chalcopyrite AgGaSe2 (I-42d, No. 122) by PBEsol (remark: without LO-TO splitting) => highest Γ-point phonon frequency 236 cm^-1; vs measured: highest zone-centre phonon 252.1 cm⁻¹ (polarised infrared spectroscopy)
rhombohedral RbZn2BO3Br2 (R32, No. 155) by PBEsol (remark: without LO-TO splitting) => highest Γ-point phonon frequency 1245 cm^-1
CsKAgSb (P21/m), -1.2% biaxial strain in the (001) plane by MACE-MPA-0 (machine-learned potential) (remark: without LO-TO splitting) => highest Γ-point phonon frequency 188 cm^-1
tetragonal AgCuSc2Se4 (I-42m, No. 121), uniaxial [001] strain of +0.75% by PBEsol (remark: without LO-TO splitting) => highest Γ-point phonon frequency 272 cm^-1
rhombohedral Ca2CuB (R3m, No. 160) by SevenNet-l3i5 (machine-learned potential) (remark: without LO-TO splitting) => highest Γ-point phonon frequency 373 cm^-1
monoclinic ZnHgSe2 (Cm, No. 8), +2% uniaxial deformation along [001], cell otherwise fixed by r2SCAN (remark: without LO-TO splitting) => highest Γ-point phonon frequency 198 cm^-1
rhombohedral La5C (R-3m, No. 166) by PBEsol (remark: without LO-TO splitting) => highest Γ-point phonon frequency 351 cm^-1
SrHfO3 (R-3c) by r2SCAN (remark: without LO-TO splitting) => highest Γ-point phonon frequency 825 cm^-1